Calculations on MgCd4S3Se2 [R3m] with GGA-PBEsol yield an elastic constant C33 of 89.73 GPa, an elastic constant C44 of 14.37 GPa, a Poisson's ratio (Hill average) of 0.365, a longitudinal speed of sound in a polycrystal of 4.072 km/s, a transverse speed of sound in a polycrystal of 1.877 km/s and an elastic Debye temperature of 213.7 K.
With r²SCAN, we obtain for CsKOsO4 [I-4] an elastic constant C33 of 19.52 GPa, an elastic constant C44 of 1.33 GPa, a Poisson's ratio (Hill average) of 0.412, a longitudinal speed of sound in a polycrystal of 2.278 km/s, a transverse speed of sound in a polycrystal of 0.883 km/s and an elastic Debye temperature of 101.0 K.
With PBE0, we obtain for copper(I) perrhenate (CuReO4) [I4_1cd] an elastic constant C33 of 55.57 GPa, an elastic constant C44 of 12.04 GPa, a Poisson's ratio (Hill average) of 0.362, a longitudinal speed of sound in a polycrystal of 2.986 km/s, a transverse speed of sound in a polycrystal of 1.389 km/s and an elastic Debye temperature of 185.0 K.
Calculations on 2H-niobium diselenide with rev-vdW-DF2 (remark: doubtful: a label or description may not fit the structure that was computed) yield an elastic constant C33 of 51.22 GPa and an elastic constant C44 of 6.24 GPa. In experiments on it, the C33 is 52 GPa and the C44 is 19 GPa.
Calculations on YGaO3 [P4mm] with rev-vdW-DF2 yield an elastic constant C33 of 141.5 GPa, an elastic constant C44 of 5.45 GPa and a Poisson's ratio (Hill average) of 0.388.
With DFT-LDA, we obtain for SiSb [R3m] an elastic constant C33 of 37.20 GPa, an elastic constant C44 of 18.29 GPa and a Poisson's ratio (Hill average) of 0.241.
With HSE03, we obtain for W3Pt2Ni [P4/mmm] an elastic constant C33 of 511.5 GPa, an elastic constant C44 of 193.3 GPa, a Poisson's ratio (Hill average) of 0.283, a longitudinal speed of sound in a polycrystal of 5.239 km/s, a transverse speed of sound in a polycrystal of 2.882 km/s and an elastic Debye temperature of 392.8 K.
Calculations on CdMg3S3Te [R3m] with GGA-PBEsol yield an elastic constant C33 of 82.53 GPa, an elastic constant C44 of 13.83 GPa, a Poisson's ratio (Hill average) of 0.362, a longitudinal speed of sound in a polycrystal of 4.675 km/s, a transverse speed of sound in a polycrystal of 2.174 km/s and an elastic Debye temperature of 248.0 K.